First-principles data

r2SCAN+U predicts that Fe2O3 (Pmma) has a volume of 11.1 Å^3/atom. Experimentally, Fe2O3 (R-3c) has a volume of 10.06 Å³/atom (diffraction).